First-principles data

crystal, symmetry, system, method, remark, result, experiment
anatase hafnium(IV) oxide, -, 3 GPa, r²SCAN-L, -, volume per atom 14 Å^3/atom, HfO2 (P21/c) at ambient pressure: volume = 11.53 Å³/atom (diffraction)
rhombohedral InGa3AlN5, R3m, -0.8% equibiaxial strain in (0001), r²SCAN, without LO-TO splitting, ω_max(Γ) 792 cm⁻¹, -
tetragonal AgLa3Y2, P4/mmm, -, SevenNet-0 (machine-learned potential), -, formation energy -0.1 eV/atom, -
orthorhombic K2MgBrClI2, Immm, -, HSE06+BSE, -, refractive index at 589 nm including excitonic effects 1.983, -
Pt2B, Pnnm, -, DFT-LDA, -, DOS near E_F (about ±0.4 eV) 0.314 states/eV per atom, -
rhombohedral CsFeF6, R-3m, -, MACE-MPA-0+D3(BJ) (machine-learned potential), doubtful: it relaxed to a cell whose proportions differ from the given one's by over 8%; without LO-TO splitting, ω_max(Γ) 518 cm⁻¹, -
monoclinic ruthenium monosilicide (RuSi), P2_1/c, -, PBEsol+DMFT, -, theoretical E_g 0.0 eV, RuSi (P213): band gap = 0.26 eV (electrical transport)
ScTaAl4, F-43m, -, MS1, -, formation energy -0.3 eV/atom, -